Within r2SCAN+U, at 300 K with vibrations, GaMoO4 (space group I41md) is found to have a mean atomic volume at room temperature including lattice vibrations from r2SCAN with a Hubbard U correction of 10.70 Å3/atom.

Experiment gives Mn2SiO4 (Pnma) a volume of 11.62 Å³/atom (diffraction). Within r2SCAN+U, at 300 K with vibrations, Mn₂SiO₄ olivine is found to have a mean atomic volume at room temperature including lattice vibrations from r2SCAN with a Hubbard U correction of 11.77 Å3/atom.

Within r2SCAN+U+rVV10, at 300 K with vibrations, spinel Ni₂GeO₄ is found to have a mean atomic volume at room temperature including lattice vibrations from r2SCAN with a Hubbard U correction of 10.01 Å3/atom.

Measurements on Ba2NiMoO6 (Fm-3m) find a volume of 13.03 Å³/atom (diffraction). double perovskite Ba2NiMoO6 (space group Fm-3m) was studied in r2SCAN+U, at 300 K with vibrations, where its mean atomic volume at room temperature including lattice vibrations from r2SCAN with a Hubbard U correction equals 13.30 Å3/atom.

When Cr2CuO4 (I41/amd) is measured, the volume is 10.10 Å³/atom (293 K, diffraction). Within r2SCAN+U, at 300 K with vibrations, tetragonal Cr₂CuO₄ (space group I4₁/amd, tetragonal) is found to have a mean atomic volume at room temperature including lattice vibrations from r2SCAN with a Hubbard U correction of 10.34 Å3/atom.